Task: estimate the vdW-DF3-opt2 result for C5H14ClN3 (P21/c, #14) (external pressure of 2 GPa).
Answer: calculated bandgap energy 4.25 eV

Q: What does GGA-PBEsol give for Cu2La2Se5 (P42/m, #84)?
A: The E_form is -1.08 eV atom⁻¹.

Task: estimate the HSE result for AlBIn2N4 (R3m, #160).
Answer: cell parameter a 3.200 angstrom, length of lattice vector c 31.73 angstrom, crystallographic density D_x 5.725 g/cc and ⟨d_NN⟩ 1.823 angstrom

Q: What does GGA-PBEsol give for NaCl-type SeY (external pressure of 4.5 GPa)?
A: The cell volume per atom is 22.0 Å^3/atom.
In experiments on SeY (Fm-3m) at ambient pressure, the volume is 23.76 Å³/atom (diffraction).

Task: estimate the DFT-LDA result for ClHSTi (R3m, #160).
Answer: electron effective mass 1.19 m_0

Q: What does rVV10 give for C8O4S2 (Pnnm) (remark: doubtful)?
A: The electron effective mass is 2.60 m_0.

Task: estimate the GGA-PBEsol result for 4H-ZnSe (P63mc) (started as P63mc (form 2)).
Answer: calculated minimum direct energy gap 1.261 eV
In the lab, ZnSe (F-43m) shows a band gap of 2.6 eV (0 K).

Task: estimate the r²SCAN result for O6SnV2 (C2/c, #15).
Answer: average V-site bond length (6 nearest neighbors) 1.917 angstrom

Q: What does optB88-vdW give for C8H8O2Te2 (P-1, #2)?
A: The calculated bandgap energy is 0.62 eV.

Q: What does PET-OMat-S (machine-learned potential) give for Hg6S5Te (R3, #146)?
A: The bulk elastic modulus is 44 GPa.

Task: estimate the PET-OMAD-S (machine-learned potential) result for Ti8LiPdZn2 (I4/mmm).
Answer: cell volume per atom 15.7 Å^3/atom

Q: What does GGA-PBEsol give for Co4Ga (I4/m, #87) (remark: without LO-TO splitting)?
A: The ω_max(Γ) is 270 cm⁻¹.